Gd2IrO6 [P212121]; HSE06; computed lowest direct bandgap: 2.23 eV
Cu2BeSiTe4 [Pc]; HSE06; computed lowest direct bandgap: 1.63 eV
BiB3O6 [C2]; HSE06; computed lowest direct bandgap: 5.84 eV
HfMo6S14I4Br2Cl6 [C2/m]; HSE06; computed lowest direct bandgap: 2.34 eV
Ag2ZnSiO4 [Pc]; HSE06; computed lowest direct bandgap: 2.33 eV; computed band gap with SOC: 2.18 eV
Pb2Te3 [C2/c]; HSE06; computed lowest direct bandgap: 0.83 eV
K2NaYF6 [P21/c]; HSE06; computed lowest direct bandgap: 9.18 eV
copper diphosphide (CuP2) [P21/c]; HSE06; computed lowest direct bandgap: 1.55 eV
Cs4GeO4 [C2/c]; HSE06; computed lowest direct bandgap: 4.20 eV; computed band gap with SOC: 4.08 eV; ρ_calc: 5.00 g/cc; energy above the convex hull of competing phases: -30 meV per atom
Zr2O(AsO4)2 [Cmce]; r2SCAN0; computed lowest direct bandgap: 7.58 eV; ρ_calc: 4.30 g/cc; energy above the convex hull of competing phases: 9 meV per atom
β-NaFeO2-type magnesium silicon nitride; LDA; computed lowest direct bandgap: 4.76 eV [lab value: MgSiN2 (Pna21): smallest direct gap 6.35 eV (film, optical transmittance)]
BaCaZnGa2SnO8 [Pc]; HSE06; computed lowest direct bandgap: 3.94 eV
Ba2Sr4C9 [C2/m]; HSE06; computed lowest direct bandgap: 0.90 eV; computed band gap with SOC: 0.90 eV
cubic zinc(II) sulfide; HSE06; computed lowest direct bandgap: 3.37 eV [lab value: band gap 3.7 eV (zinc blende)]
CaPb2ZnTe2O12 [P-3]; HSE06; computed lowest direct bandgap: 2.89 eV; computed band gap with SOC: 2.78 eV
Rb2CaHgF6 [P-3m1]; HSE06; computed lowest direct bandgap: 5.23 eV; computed band gap with SOC: 5.08 eV
ThSn2S4 [I4/mmm]; HSE06+D3; computed lowest direct bandgap: 1.43 eV; computed band gap with SOC: 0.41 eV; ρ_calc: 5.96 g/cc; energy above the convex hull of competing phases: 124 meV per atom
scandium tellurate (Sc2TeO6) [P321]; HSE06; computed lowest direct bandgap: 5.09 eV; computed band gap with SOC: 4.99 eV
AgTaMo2S6 [Cmcm]; r2SCAN+rVV10; computed lowest direct bandgap: 1.19 eV
Al8OsW11O48 [P1]; HSE06; computed lowest direct bandgap: 2.73 eV; computed band gap with SOC: 2.72 eV
Sr3BiN [Pm-3m]; HSE06; computed lowest direct bandgap: 0.92 eV [lab value: band gap 0.89 eV (powder, diffuse reflectance)]
Mg5Bi2Te2 [P42/nmc]; HSE06; computed lowest direct bandgap: 1.23 eV; computed band gap with SOC: 0.85 eV
AlGeSe [R-3m]; HSE06; computed lowest direct bandgap: 1.45 eV; computed band gap with SOC: 1.27 eV
Ga2TiO5 [Pnma]; HSE06; computed lowest direct bandgap: 3.04 eV